Crystal  Symmetry  System  Functional  Remark  Result  observed
coesite (silicon dioxide)  C2/c  +0.75% biaxial strain parallel to (001)  PBEsol  -  calculated band gap 5.50 eV  unstrained SiO2 (amorphous): band gap 8.8 eV (photoconductivity threshold taken as the gap)
tetragonal zirconium dioxide  -  +1.2% biaxial strain parallel to (001)  TPSS  -  calculated E_g (direct) 4.133 eV  ZrO2 (tetragonal, P42/nmc): smallest direct gap 5.87 eV (film, nanostructure, 5 nm layers in Al2O3 nanolaminate, Al2O3 absorption subtracted, optical transmission and reflection)
ordered W0.5Mo0.5Te2  -  ultrathin sheet, biaxial in-plane strain ε = +1%  PW91  -  calculated band gap 0.00 eV  -
trigonal tellurium  P3_121  -  PBE  doubtful  B_0 24 GPa  bulk modulus 19 GPa
KVF4  Pmmn  -  PBE+U  -  calculated E_g sampled on the k-grid (possibly larger than the full-zone gap, set to 0 when less than 0.1 eV) 2.38 eV  -
LiH2N  P-42_1m  -  PBE+D3  -  V/N 7.0 Å^3/atom  LiH2N (I-4): volume 8.15 Å³/atom (diffraction)
TaVO5  I4mm  -  PBEsol  -  crystallographic density D_x 4.344 g/cm³; mean distance to the closest neighbouring atom 1.801 Å; unit cell dimension a 5.099 Å; unit cell dimension c 9.171 Å; ⟨d_NN⟩ (V site, 5-fold coordination) 1.795 Å  -
ZnPbO2  P4mm  -2% uniaxial strain along [100]  optB88-vdW  -  ΔE vs. the undeformed cell -0.364 meV atom⁻¹; uniaxial stress (+ tensile, − compressive) 0.285 GPa  -
vanadium ditelluride (VTe2)  -  ultrathin sheet  PBEsol  -  work function Φ 4.59 eV  -
In3Ga4N7  R3m  -  PET-OMAD-S (machine-learned potential)  -  softest optical mode frequency at q = 0 (negative if unstable) 44.19 cm⁻¹  -
wurtzite SiGe  P63mc  -  GW (G0W0 from PBE)  -  calculated E_g (direct) 1.074 eV  -
vanadium(V) oxide (V2O5)  -  ultrathin sheet  PBE  -  unit cell dimension a 3.555 Å; lattice constant b 6.349 Å; mean distance to the closest neighbouring atom 1.703 Å; vertical distance between the top and bottom atoms 7.102 Å; shortest center-to-vertex distance in the V coordination polyhedron 1.574 Å  -
ordered Cd0.5Hg0.5Se  P-4m2  +1% biaxial strain parallel to (001)  PBEsol  without LO-TO splitting  top zone-centre optical mode 181 cm⁻¹  -
PdNiGe2  Pmn21  -  PET-OMat-S (machine-learned potential)  -  polycrystalline shear modulus in the Voigt-Reuss-Hill approximation 43.24 GPa; aggregate Young's modulus Y (VRH) 116.0 GPa  -
BiNbTe4  Imma  -  PBEsol  -  heat of formation -0.20 eV per atom  -
Hf2ZrS5Se  P3m1  -  PBE+D3(BJ)  -  reciprocal of the direction-averaged inverse hole effective mass 0.306 m_e  -
MgSn5O6  Cm  +2.4% axial strain in the [010] direction  r2SCAN  doubtful  effective mass of electrons 0.39 m_e  -
strontium hafnium selenide (SrHfSe3)  Pm-3m  -  HSE06  -  calculated band gap 0.75 eV  -
HfTi2VSi4  Pmmm  -  WC  -  D(E) averaged from about 0.2 eV below to about 0.2 eV above E_F 0.606 states/eV per atom  -
KSnAs  P6_3mc  -  PBEsol  -  V/N 31.0 Å^3/atom  volume 31.21 Å³/atom (diffraction)
SnPtTe4  -  ultrathin sheet  RPBE  -  electron affinity 4.60 eV  -
M'-yttrium tantalate  P2/c  +0.8% biaxial strain parallel to (001)  PBE  without LO-TO splitting  top zone-centre optical mode 782 cm⁻¹  unstrained YTaO4 (M' (modified monoclinic), P2/c): highest zone-centre phonon 818 cm⁻¹ (powder, Raman-active modes only, Raman spectroscopy)
W2TiVO8  Immm  -2.4% biaxial strain parallel to (001)  LDA+U  not the ground state  calculated band gap 0.00 eV  -
PdNiGeSi  P21/m  +3% biaxial strain in the (001) plane  vdW-DF-cx  -  D(E) averaged from about 0.2 eV below to about 0.2 eV above E_F 0.343 states/eV per atom  -
Cs2Zn3ZrF12  R-3m  -  LDA  doubtful  reciprocal of the direction-averaged inverse hole effective mass 1.401 m_e  -
cubic indium germanate  -  +1% biaxial strain parallel to (001)  LDA  -  effective mass of electrons 0.20 m_e  -
NbP  P63/mmc  started as wurtzite  PBEsol  doubtful  average electron speed at the Fermi level 4.314 10⁵ m/s  -
ScTiN2  P-3m1  -  PBEsol  -  crystallographic density D_x 4.955 g/cm³; mean distance to the closest neighbouring atom 2.151 Å; unit cell dimension a 3.059 Å; unit cell dimension c 14.99 Å  -
ordered AlAs0.75Sb0.25  Cm  -  PET-OMAD-S (machine-learned potential)  -  B_0 62 GPa  -
HfO2  P42/nmc  -  GW (G0W0 from PBE)  -  calculated band gap 6.35 eV  HfO2 (monoclinic, P21/c): band gap 5.7 eV
CaCu5-type LaNi5  P6/mmm  +1% biaxial strain in the (0001) plane  CHGNet 0.3.0 (machine-learned potential)  -  ΔE vs. the undeformed cell 1.874 meV atom⁻¹; mean in-plane normal stress in the tension-positive convention 2.088 GPa  -
PdPt2S3  Cmc2_1  -  PET-MAD-S 1.6 (machine-learned potential)  -  heat of formation -0.28 eV per atom  -